First-principles data

* Co2PtNi3 in R-3m: MACE-MPA-0 (machine-learned potential) G_VRH 93.19 GPa, VRH Young's modulus 244.0 GPa, elastic constant C11 359.2 GPa, elastic constant C12 162.4 GPa, elastic constant C13 124.0 GPa, elastic constant C33 378.3 GPa
* Zr3PtNiAgAl3 in P-62c: GGA-PBEsol average volume per atom 17.1 Å³/atom
* S in P-1, at 1 GPa: rev-vdW-DF2 hole conductivity effective mass (directional harmonic mean) 2.560 mₑ
* MgGeO3 in Pbca, -2.25% biaxial strain in the (001) plane, other dimensions held: HSE calculated minimum direct band gap 5.232 eV, hole conductivity effective mass (directional harmonic mean) 6.278 mₑ, strain energy 10.64 meV/atom, average in-plane stress (tensile positive) -7.076 GPa; vs lab value: unstrained MgGeO3 (Pbca): optical gap = 5.68 eV (polycrystal, 295 K, diffuse reflectance)
* In4Al3P5As2 in R3m: GGA-PBEsol average electron effective mass 0.09 mₑ
* NbCo3Zn2 in P4/mmm: r²SCAN D(E) averaged from about 0.2 eV below to about 0.2 eV above EF 0.802 states/eV per atom, spin polarisation of the electronic states near the Fermi level -15.51 %, maximum site-projected spin moment 1.682 μB
* YAuO2 in P6_3/mmc, -3% uniaxial strain along [11-20]: SCAN average volume per atom 16.1 Å³/atom
* Ir7Cd in Fm-3m: GGA-PBEsol bulk modulus 334 GPa